First-principles data

Formula, Space group, Case, experimental value, Functional, Result
alpha-quartz SiO2, P3221, -, "density 2.65 g/cm³ (β-quartz (low-temperature, trigonal), 298 K), a = 4.913, c = 5.405 Å (α-quartz)", GGA-PBE, density 2.486 g/cc; average nearest-neighbor distance 1.625 angstrom; a-axis length 5.023 angstrom; c-axis length 5.511 angstrom; closest interatomic contact involving silicon 1.625 angstrom
L12 ScPd3, -, -, a = 3.969 Å (diffraction), GGA-PBEsol, density 9.857 g/cc; average nearest-neighbor distance 2.789 angstrom; a-axis length 3.944 angstrom; average Pd-site bond length (12 nearest neighbors) 2.789 angstrom
ordered PbS0.25Se0.75, Imm2, -, -, LDA, density 6.953 g/cc; average nearest-neighbor distance 2.887 angstrom; a-axis length 5.037 angstrom; lattice constant b 12.01 angstrom; c-axis length 8.664 angstrom; average Pb-site bond length (4 nearest neighbors) 2.918 angstrom
Ti2NbPt, Fm-3m, -, -, GGA-PBEsol, density 10.27 g/cc; average nearest-neighbor distance 2.721 angstrom; a-axis length 6.283 angstrom; average Nb-site bond length (8 nearest neighbors) 2.721 angstrom
InCuO, Pma2, at 2 GPa, -, GGA-PBE, density 6.531 g/cc; average nearest-neighbor distance 2.021 angstrom; smallest first-neighbour distance of oxygen 1.839 angstrom; first-shell O bond distance (max.) 1.863 angstrom; (V − V0)/V0 -9.132 %
AlBAs2, P-6m2, -, -, PBE+D3(BJ), density 4.158 g/cc; average nearest-neighbor distance 2.197 angstrom; a-axis length 3.662 angstrom; c-axis length 19.36 angstrom; average As-site bond length (3 nearest neighbors) 2.244 angstrom
PbCl2, Fm-3m, -3% uniaxial strain along [110], unstrained PbCl2 (Pnma): density 5.85 g/cm³ (293 K), GGA-PBEsol, density 5.596 g/cc; average nearest-neighbor distance 2.966 angstrom; smallest first-neighbour distance of lead 2.966 angstrom; first-shell Pb bond distance (max.) 3.022 angstrom; mean transverse normal strain 1.233 %
Pb2SnS3, Immm, -, -, GGA-PBEsol, density 6.970 g/cc; average nearest-neighbor distance 2.900 angstrom; a-axis length 4.131 angstrom; lattice constant b 5.849 angstrom; c-axis length 12.41 angstrom; average S-site bond length (6 nearest neighbors) 2.924 angstrom